Computed values

When CsKCd2SPo2 in Cm is calculated with HSE06, the shortest S–neighbor distance in the first coordination shell is 2.506 Å and the maximum first-shell bond length around sulfur is 2.511 Å.
When HfSn2S5Se in P3m1 is calculated with HISS, the calculated E_g^dir is 2.267 eV.
We ran LDA on Cu2InScO4 in P2/m (at the lattice parameters of Cu2InAlO4) and found that its calculated E_g^dir is 1.879 eV.
We ran PET-MAD-S 1.6 (machine-learned potential) on La2InSn in P4/mmm (at the lattice parameters of La2InGa) (remark: doubtful: it relaxed to a cell whose proportions differ from the given one's by over 8%; without LO-TO splitting) and found that its highest optical phonon frequency at Γ is 126 cm-1.
When BSe in Fmm2 is calculated with rev-vdW-DF2, the lowest q = 0 optical phonon frequency ν_opt (minus sign if imaginary) is 117.4 cm-1.
As measured, YTaO4 (C2/c) at ambient pressure has a highest zone-centre phonon of 825 cm⁻¹ (powder, Raman at room temperature). We ran PBEsol on M-YTaO4 in C2/c (at 4.5 GPa) (remark: without LO-TO splitting) and found that its highest optical phonon frequency at Γ is 817 cm-1.
When Hf2AlN in P63/mmc (at the lattice parameters of Ti2AlN) is calculated with r2SCAN, the e-ph resistivity at 300 K (I ∥ ab) is 12.86 μΩ·cm, the ρ_c (phonon-limited, 300 K) is 17.94 μΩ·cm, the total EPC strength λ is 0.289 and the average distance an electron travels between collisions at 300 K is 10.21 nm.
We ran DD-RSH-CAM on CsLi2N in P1 and found that its calculated E_g^dir is 1.727 eV.
We ran mBEEF on OsRuSe4 in P21/c (remark: doubtful: it includes the strain energy of another functional's geometry) and found that its excess enthalpy over a mechanical mixture of Pa-3 RuSe2 and Pa-3 OsSe2 is -1.397 meV per atom.
We ran rVV10 on 3R-Lu2CCl2 (under 3 GPa pressure) and found that its volume is 19.3 A^3/atom.
We ran SevenNet-0 (machine-learned potential) on MnIn in Pm-3m (remark: not the ground state; without LO-TO splitting) and found that its highest optical phonon frequency at Γ is 145 cm-1.
When BaSrO2 in P4/mmm is calculated with MACE-MPA-0 (machine-learned potential), the volume is 19.8 A^3/atom.
When TiS2 in P42/mnm (at 4 GPa) is calculated with r2SCAN, the D(E) averaged from about 0.2 eV below to about 0.2 eV above E_F is 0.094 states/eV per atom.
We ran r2SCAN on Lu2CrO6 in I-42m (at the lattice parameters of Lu2MoO6) (remark: without LO-TO splitting) and found that its highest optical phonon frequency at Γ is 947 cm-1.
When CuSnBi in F-43m (under 3 GPa pressure) is calculated with HISS (remark: without LO-TO splitting), the highest optical phonon frequency at Γ is 120 cm-1.
We ran PBEsol on Au4MnCu in P2/m (remark: doubtful: the cell and its end members may not have kept one structure) and found that its excess enthalpy over a mechanical mixture of I4/mmm Au2Cu and I4/mmm Au2Mn is 27.81 meV per atom.